Computed values

| Formula | Space group | System | Method | Remark | Result | experimental value |
|---|---|---|---|---|---|---|
| β-bismuth ferrite | - | under 6 GPa | HSE06 | not the ground state | total magnetic moment per atom 1.00 μ_B/atom | BiFeO3 (perovskite): saturation moment per atom 0.01 μB (in a saturating field, 5 K, weak ferromagnetism of canted antiferromagnet, epitaxial film, SQUID magnetometry) |
| C₈H₄As₂ | P2₁/c, #14 | - | LDA | doubtful | effective mass of electrons 1.68 m0 | - |
| Ti₃Co₅Al₄ | Pmm2, #25 | - | BEEF-vdW | - | DOS within ~0.4 eV of E_F 0.720 states/eV per atom; spin polarization around the Fermi energy -8.39 %; largest local magnetic moment (spin contribution) 0.655 Bohr magnetons | - |
| RhPb2 | Fm-3m | - | PBEsol | - | bulk modulus B_0 88 GPa | - |
| ScSeS | P1̄, #2 | - | WC | - | calculated band gap 0.96 eV | - |
| MgHg3S4 | R3m | +4.5% biaxial strain in the (11-20) plane | SevenNet-0 (machine-learned potential) | - | mean atomic volume 27.3 A^3/atom | - |
| Mg3CoAu2 | P4/mmm | - | PBEsol | without LO-TO splitting | highest Γ-point phonon frequency 309 cm-1 | - |
| CrCu₂ | I4/mmm, #139 | - | PBEsol | - | mean atomic volume 12.3 A^3/atom | - |
| Pb5SnZnSe7 | R3m | at 6 GPa | r2SCAN | - | unit-cell parameter a 4.132 Å; c-axis lattice parameter 71.33 Å; calculated density 8.372 g/cm^3; mean NN distance 2.908 Å; min. Se–1NN distance 2.697 Å; d_max from Se to its first coordination shell 3.005 Å | - |
| ZrTaW₂C₄ | C2/m, #12 | under 3 GPa | PBEsol | - | DOS within ~0.2 eV of E_F 0.242 states/eV per atom | - |
| benitoite-type BaSi₄O₉ | - | - | TM | - | formation energy -2.97 eV/atom | - |
| MgZn₂O₃ | P3̄m1, #164 | under biaxial strain of -0.8% in the (0001) plane | rigid-ion Morse (force field) | - | mean atomic volume 9.1 A^3/atom | - |
| V₅ReRu₄ | P4/mmm, #123 | - | r2SCAN | - | bulk modulus B_0 276 GPa | - |
| TaW₄Mo₄ | I4/mmm, #139 | - | optB88-vdW | - | calculated band gap 0.00 eV | - |
| ScTaO4 | Cmmm | +1% uniaxial strain along [010] | PBEsol | without LO-TO splitting | highest Γ-point phonon frequency 809 cm-1 | - |
| Sr2AsI | R-3m | - | LDA | doubtful: it includes the strain energy of another functional's geometry | formation energy -1.60 eV/atom | - |
| Ag₂HgSnS₂Se₂ | Fmm2, #42 | - | HSE06 | - | strong optical absorption onset E_onset at 10 μm⁻¹ 1.968 eV; reflectivity R(λ = 589 nm) 27.08 %; 589 nm refractive index 3.043; 193 nm refractive index 2.281; extinction coefficient at 193 nm 1.359 | - |
| yttrium orthovanadate (YVO₄) | I4₁/amd, #141 | - | r2SCAN | - | calculated band gap 3.30 eV | band gap 3.8 eV (zircon, single crystal, optical absorption and reflectance) |
| CI4 | Fdd2 | - | rev-vdW-DF2 | - | formation energy 0.20 eV/atom | - |
| WSiC2 | R3m | +1.6% uniaxial strain along [1-100], other dimensions held | r2SCAN | - | mean NN distance 1.940 Å; min. Si–1NN distance 1.880 Å; d_max from Si to its first coordination shell 1.967 Å | - |
| delafossite silver gallium oxide | R3̄m, #166 | under biaxial strain of +2.25% in the (0001) plane | MVS | - | calculated band gap 1.29 eV | unstrained AgGaO2 (R-3m): optical gap 2.4 eV (powder, optical onset) |
| HfSnMo₂O₁₀ | P1̄, #2 | - | r²SCAN+D3(BJ) | - | mean atomic volume 15.2 A^3/atom | - |
| HfTa | Pm3̄m, #221 | (001) biaxial strain, ε_∥ = -2.25%, ε_⊥ = 0 | PBEsol | - | mean NN distance 2.882 Å; min. Ta–1NN distance 2.882 Å; d_max from Ta to its first coordination shell 2.882 Å | - |
| V₅Tl | Cmmm, #65 | - | N12 | - | DOS within ~0.2 eV of E_F 0.827 states/eV per atom | - |
| In₆P₄AsSb | P3m1, #156 | - | PET-MAD-S 1.6 (machine-learned potential) | - | C44 22.42 GPa; Poisson's ratio from the Hill-averaged bulk and shear moduli 0.305; empirical Vickers hardness estimate 4.028 GPa; isotropic aggregate V_P 4.326 km/s; polycrystalline shear wave velocity 2.293 km/s; Debye characteristic temperature from elastic data 252.7 K | - |
| RuPd3Ge2Si2 | P4mm | +1.5% biaxial strain in the (001) plane | MS0 | - | total magnetic moment per atom 0.07 μ_B/atom | - |
| Ti₄Mn₃Ru | Pmmm, #47 | using the V₄Mn₃Ru cell parameters | MS-PBEl | - | DOS within ~0.2 eV of E_F 0.913 states/eV per atom | - |
| PuTe | Pm-3m | - | SevenNet-0 (machine-learned potential) | - | bulk modulus B_0 63 GPa | PuTe (Fm-3m): bulk modulus 34 GPa (high-pressure X-ray diffraction) |
| Cd7HgSeTe7 | Pmm2 | - | mBJ | - | calculated band gap 1.22 eV | - |
| VTaCTe₂ | P3m1, #156 | using the VTaCSe₂ cell parameters | r²SCAN+rVV10 | - | calculated band gap 0.00 eV | - |
| FeC₄N₆ | P4₂/mnm, #136 | - | PET-OMat-S+D3(BJ) (machine-learned potential) | - | VRH shear modulus G 19.86 GPa; Young's modulus E in the Hill approximation 54.51 GPa; C11 56.75 GPa; C12 50.70 GPa; C13 112.4 GPa; C33 329.3 GPa | - |
| RbLiZnTe₂ | I4̄m2, #119 | using the KLiZnTe₂ cell parameters | r2SCAN | doubtful | m_h* (harmonic average over directions) 0.828 m0 | - |